CMgO3 (P321, #150), ε_[0001] = +1%, uniaxial; DFT-PBEsol; volume per atom 9.5 Å³ per atom [measured: unstrained CMgO3 (R-3c): volume = 9.29 Å³/atom (diffraction)]
BaGeSnZn2 (I4mm, #107); DFT-PBEsol; volume per atom 23.0 Å³ per atom
Br5IInNa2Sb (P1, #1); DFT (LDA); volume per atom 30.4 Å³ per atom
yttrium silver selenide YAgSe2 (C2/m, #12); DFT-PBEsol; volume per atom 24.8 Å³ per atom